Calculated properties

Compound  Symmetry  experimental value  Theory  Remark  Result
SiP  C2/m  -  r²SCAN and r²SCAN+rVV10  -  high-frequency dielectric constant ε$_{∞}$ 8.50; ionic dielectric constant ε$_{ion}$ 0.84; RI 2.91; optical birefringence 0.539; R (below E$_{g}$) 0.239; electronic contribution to the polarizability 7.06 Å³ per formula unit
ZnAl$_{2}$Se$_{4}$  I-4  -  r²SCAN  -  high-frequency dielectric constant ε$_{∞}$ 5.64; ionic dielectric constant ε$_{ion}$ 2.68; RI 2.37; optical birefringence 0.004; R (below E$_{g}$) 0.166; electronic contribution to the polarizability 24.5 Å³ per formula unit
LiCaP3O9  P-1  -  HSE  -  high-frequency dielectric constant ε$_{∞}$ 2.50; RI 1.58; optical birefringence 0.027; R (below E$_{g}$) 0.051; electronic contribution to the polarizability 13.2 Å³ per formula unit
MgMo$_{2}$O$_{5}$  Cmcm  -  HSE  -  high-frequency dielectric constant ε$_{∞}$ 4.76; RI 2.18; optical birefringence 0.270; R (below E$_{g}$) 0.138; electronic contribution to the polarizability 13.4 Å³ per formula unit
Ca$_{3}$P$_{2}$S$_{8}$  P-3m1  -  r²SCAN  has imaginary modes  high-frequency dielectric constant ε$_{∞}$ 5.14; RI 2.27; optical birefringence 0.016; R (below E$_{g}$) 0.150; electronic contribution to the polarizability 40.2 Å³ per formula unit; ω$_{LO}$,max 681 cm-1
BaLaGaS$_{4}$  P2$_{1}$/m  -  HSE  -  high-frequency dielectric constant ε$_{∞}$ 5.13; RI 2.27; optical birefringence 0.086; R (below E$_{g}$) 0.150; electronic contribution to the polarizability 24.8 Å³ per formula unit
Nd$_{4}$B$_{4}$O$_{11}$F$_{2}$  C2/c  -  r²SCAN  -  high-frequency dielectric constant ε$_{∞}$ 3.56; ionic dielectric constant ε$_{ion}$ 10.9; RI 1.89; optical birefringence 0.043; R (below E$_{g}$) 0.094; electronic contribution to the polarizability 25.1 Å³ per formula unit
La$_{3}$Si$_{6}$N$_{11}$  P4bm  -  r²SCAN  -  high-frequency dielectric constant ε$_{∞}$ 5.12; ionic dielectric constant ε$_{ion}$ 9.00; RI 2.26; optical birefringence 0.074; R (below E$_{g}$) 0.150; electronic contribution to the polarizability 34.8 Å³ per formula unit
MnNbF$_{6}$  P-1  -  r²SCAN+U and HSE06  -  high-frequency dielectric constant ε$_{∞}$ 2.28; ionic dielectric constant ε$_{ion}$ 4.95; RI 1.51; optical birefringence 0.024; R (below E$_{g}$) 0.041; electronic contribution to the polarizability 8.47 Å³ per formula unit
Cu$_{3}$MoO$_{3}$F$_{3}$  R3  -  HSE  -  high-frequency dielectric constant ε$_{∞}$ 6.16; RI 2.48; optical birefringence 0.668; R (below E$_{g}$) 0.181; electronic contribution to the polarizability 18.0 Å³ per formula unit
NaInO$_{2}$  R-3m  -  r²SCAN  -  high-frequency dielectric constant ε$_{∞}$ 3.58; ionic dielectric constant ε$_{ion}$ 6.13; RI 1.89; optical birefringence 0.216; R (below E$_{g}$) 0.095; electronic contribution to the polarizability 5.46 Å³ per formula unit
Nd$_{3}$CuSnS$_{7}$  P6$_{3}$  -  HSE  -  high-frequency dielectric constant ε$_{∞}$ 6.59; RI 2.57; optical birefringence 0.043; R (below E$_{g}$) 0.193; electronic contribution to the polarizability 42.6 Å³ per formula unit
Sr$_{2}$GeO$_{4}$  P2$_{1}$/c  -  r²SCAN  -  high-frequency dielectric constant ε$_{∞}$ 3.22; ionic dielectric constant ε$_{ion}$ 8.94; RI 1.79; optical birefringence 0.034; R (below E$_{g}$) 0.081; electronic contribution to the polarizability 10.6 Å³ per formula unit
KBaMnO$_{4}$  Pnma  -  r²SCAN+U and HSE06  -  high-frequency dielectric constant ε$_{∞}$ 3.30; ionic dielectric constant ε$_{ion}$ 9.35; RI 1.82; optical birefringence 0.052; R (below E$_{g}$) 0.084; electronic contribution to the polarizability 12.0 Å³ per formula unit
BaTiTeO$_{6}$  P-31c  -  r²SCAN  -  high-frequency dielectric constant ε$_{∞}$ 3.70; ionic dielectric constant ε$_{ion}$ 9.13; RI 1.92; optical birefringence 0.251; R (below E$_{g}$) 0.100; electronic contribution to the polarizability 15.4 Å³ per formula unit
Cu$_{2}$NiO$_{4}$  I4$_{1}$/a  -  r²SCAN+U and HSE06  -  high-frequency dielectric constant ε$_{∞}$ 8.71; ionic dielectric constant ε$_{ion}$ 3.70; RI 2.95; optical birefringence 0.525; R (below E$_{g}$) 0.244; electronic contribution to the polarizability 11.6 Å³ per formula unit
Tl$_{3}$Ge$_{2}$Br$_{7}$  I4/mmm  -  r²SCAN and r²SCAN+rVV10  has imaginary modes  high-frequency dielectric constant ε$_{∞}$ 7.21; RI 2.69; optical birefringence 0.334; R (below E$_{g}$) 0.209; electronic contribution to the polarizability 63.2 Å³ per formula unit; ω$_{LO}$,max 177 cm-1
SrCa(SO$_{4}$)$_{2}$  P-3m1  -  HSE  -  high-frequency dielectric constant ε$_{∞}$ 2.34; RI 1.53; optical birefringence 0.015; R (below E$_{g}$) 0.044; electronic contribution to the polarizability 13.1 Å³ per formula unit
Ca$_{2}$Sb$_{2}$S$_{5}$  P2$_{1}$/c  -  HSE  -  high-frequency dielectric constant ε$_{∞}$ 6.55; RI 2.56; optical birefringence 0.185; R (below E$_{g}$) 0.192; electronic contribution to the polarizability 35.0 Å³ per formula unit
alpha-SnSe  Pnma  electronic permittivity 16 (single crystal, along c, 295 K, far-infrared reflectance), refractive index 3.8 (at 589 nm)  r²SCAN and r²SCAN+rVV10  -  high-frequency dielectric constant ε$_{∞}$ 15.1; ionic dielectric constant ε$_{ion}$ 15.4; RI 3.88; optical birefringence 0.259; R (below E$_{g}$) 0.349; electronic contribution to the polarizability 10.7 Å³ per formula unit
Sr$_{3}$CaS$_{4}$  Cmmm  -  r²SCAN and r²SCAN+rVV10  -  high-frequency dielectric constant ε$_{∞}$ 4.38; ionic dielectric constant ε$_{ion}$ 6.19; RI 2.09; optical birefringence 0.001; R (below E$_{g}$) 0.125; electronic contribution to the polarizability 26.4 Å³ per formula unit
Ca$_{2}$GaMoO$_{6}$  P2$_{1}$/c  -  r²SCAN+U and HSE06  -  high-frequency dielectric constant ε$_{∞}$ 4.60; ionic dielectric constant ε$_{ion}$ 23.3; RI 2.15; optical birefringence 0.036; R (below E$_{g}$) 0.133; electronic contribution to the polarizability 14.8 Å³ per formula unit
Cu$_{2}$ZnSiTeSe$_{3}$  Cm  -  HSE  -  high-frequency dielectric constant ε$_{∞}$ 7.70; RI 2.77; optical birefringence 0.095; R (below E$_{g}$) 0.221; electronic contribution to the polarizability 29.6 Å³ per formula unit
SrPO$_{3}$F  P2$_{1}$/c  -  r²SCAN  -  high-frequency dielectric constant ε$_{∞}$ 2.51; ionic dielectric constant ε$_{ion}$ 4.68; RI 1.58; optical birefringence 0.049; R (below E$_{g}$) 0.051; electronic contribution to the polarizability 6.53 Å³ per formula unit
TlCrO$_{3}$  Pnma  -  HSE  -  high-frequency dielectric constant ε$_{∞}$ 6.18; RI 2.49; optical birefringence 0.069; R (below E$_{g}$) 0.182; electronic contribution to the polarizability 8.38 Å³ per formula unit
La$_{3}$NSe$_{3}$  Pnma  -  HSE  -  high-frequency dielectric constant ε$_{∞}$ 6.70; RI 2.59; optical birefringence 0.018; R (below E$_{g}$) 0.196; electronic contribution to the polarizability 28.8 Å³ per formula unit
Mg$_{2}$Ti$_{3}$O$_{8}$  P6$_{3}$mc  -  HSE  -  high-frequency dielectric constant ε$_{∞}$ 4.19; RI 2.05; optical birefringence 0.387; R (below E$_{g}$) 0.118; electronic contribution to the polarizability 17.4 Å³ per formula unit
Bi$_{2}$MnS$_{4}$  C2/m  -  r²SCAN and PBEsol+U  -  high-frequency dielectric constant ε$_{∞}$ 11.1; RI 3.34; optical birefringence 0.382; R (below E$_{g}$) 0.290; electronic contribution to the polarizability 30.9 Å³ per formula unit; ω$_{LO}$,max 303 cm-1
Ba$_{2}$MnPtO$_{6}$  P-3m1  -  r²SCAN+U and HSE06  has imaginary modes  high-frequency dielectric constant ε$_{∞}$ 4.57; RI 2.14; optical birefringence 0.533; R (below E$_{g}$) 0.131; electronic contribution to the polarizability 18.8 Å³ per formula unit; ω$_{LO}$,max 650 cm-1
Ca3Sc2Si3O12  Ia-3d  -  HSE  -  high-frequency dielectric constant ε$_{∞}$ 3.18; RI 1.78; optical birefringence 0.000; R (below E$_{g}$) 0.079; electronic contribution to the polarizability 23.0 Å³ per formula unit
MgZnSnSe$_{4}$  I-4  -  r²SCAN and r²SCAN+rVV10  -  high-frequency dielectric constant ε$_{∞}$ 6.24; ionic dielectric constant ε$_{ion}$ 2.94; RI 2.50; optical birefringence 0.096; R (below E$_{g}$) 0.183; electronic contribution to the polarizability 28.0 Å³ per formula unit
SnNSe  P2$_{1}$/c  -  r²SCAN and r²SCAN+rVV10  has imaginary modes  high-frequency dielectric constant ε$_{∞}$ 10.8; RI 3.29; optical birefringence 2.000; R (below E$_{g}$) 0.285; electronic contribution to the polarizability 15.2 Å³ per formula unit; ω$_{LO}$,max 208 cm-1